First-principles data

Ni3GeS4 in Pmm2, #25; r²SCAN+rVV10; volume 16.4 Å³ per atom
Nb; vdW-DF-C09; volume 17.6 Å³ per atom; vs observed: volume = 17.98 Å³/atom (diffraction)
NbMo in C2/m, #12; r2SCAN meta-GGA; volume 16.7 Å³ per atom
Ag2CuAlTe4 in I-4, #82; PET-MAD-S 1.6 (machine-learned potential); volume 29.2 Å³ per atom
kyanite (Al2SiO5), (001) plane strained biaxially by +1%; GGA-PBEsol; volume 9.4 Å³ per atom; vs observed: unstrained Al2SiO5 (P-1): volume = 9.17 Å³/atom (diffraction)
ordered Ga0.5Al0.5As in P3m1, #156; DFT-LDA; volume 22.4 Å³ per atom
ZnO in R3m, #160; CHGNet 0.3.0 (machine-learned potential); volume 12.4 Å³ per atom; vs observed: ZnO (P63mc): volume = 11.90 Å³/atom (298 K, diffraction)
PtAgRu6 in P4/mmm; GGA-PBEsol; volume 13.9 Å³ per atom
YRu2Cu3 in P6/mmm, #191; GGA-PBEsol; volume 14.9 Å³ per atom
In4BAs3Sb2 in Cm; SG4; volume 26.8 Å³ per atom
La2WO6 in Pmn21, -0.75% biaxial strain in the (001) plane; MACE-MPA-0 (machine-learned potential); volume 15.3 Å³ per atom; vs observed: unstrained La2WO6 (Pmn21): volume = 15.04 Å³/atom (298 K, diffraction)
B20 PtAl in P2_13, #198, -0.8% [001] uniaxial strain; r2SCAN meta-GGA; volume 14.5 Å³ per atom
C8H8Br4 in P21/c, at 2 GPa; rVV10; volume 11.8 Å³ per atom; vs observed: C8H8Br4 (P21/c) at ambient pressure: volume = 13.40 Å³/atom (173 K, diffraction)
LaSeBr in Pnma, #62; r2SCAN meta-GGA; volume 27.9 Å³ per atom
SnTe2 in R-3m, #166, external pressure of 2 GPa; r²SCAN+D3(BJ); volume 30.0 Å³ per atom
Cu2NiSn in P4/nmm, #129; PET-OMat-S (machine-learned potential); volume 13.9 Å³ per atom; vs observed: Cu2NiSn (Fm-3m): volume = 13.26 Å³/atom (diffraction)
CaPb2S3 in I4/mmm, #139; r2SCAN meta-GGA; volume 25.6 Å³ per atom
MoRh in P4/mmm, #123, (001) plane strained biaxially by -2.4%; OFR2; volume 13.9 Å³ per atom
BeCAs2 in I-42d; PET-OMat-S (machine-learned potential); volume 15.7 Å³ per atom
Pd3In4 in R-3m, #166; vdW-DF2; volume 24.7 Å³ per atom
Ti3Re8Al in P3m1, +1.5% biaxial strain in the (0001) plane; PET-OMat-S (machine-learned potential); volume 16.6 Å³ per atom
Ni2CoCuIn2 in P3m1, #156, (0001) plane strained biaxially by +3%; GGA-PBEsol; volume 14.0 Å³ per atom
A15 V3Si, -0.75% [111] uniaxial strain; GGA-PBEsol; volume 12.5 Å³ per atom; vs observed: unstrained V3Si (Pm-3n): volume = 13.15 Å³/atom (diffraction)
CTe2 in Cmce, #64, external pressure of 3 GPa; HSE06+D3(BJ); volume 23.3 Å³ per atom
Ti3Nb2V2 in C2/m; HSE06 hybrid DFT; volume 16.2 Å³ per atom
C15H10O2 in P-1, #2; HSE06+D3; volume 9.5 Å³ per atom; vs observed: volume = 9.78 Å³/atom (296 K, diffraction)
CaLa3Au2Si2 in P1, #1; SevenNet-l3i5 (machine-learned potential); volume 27.0 Å³ per atom
NaAuS2 in C2/m, #12; r2SCAN meta-GGA; volume 22.7 Å³ per atom
Cu2ZnGeTe4 in Ama2, #40, +0.75% [010] uniaxial strain; PET-MAD-S 1.6 (machine-learned potential); volume 27.4 Å³ per atom
HfSe3 in Cmcm, at 1 GPa; rev-vdW-DF2; volume 23.0 Å³ per atom
K2PdH6 in Fm-3m, #225; r2SCAN meta-GGA; volume 14.9 Å³ per atom
Bi2SbS2 in C2/m, +4.5% biaxial strain in the (001) plane; GGA-PBEsol; volume 28.0 Å³ per atom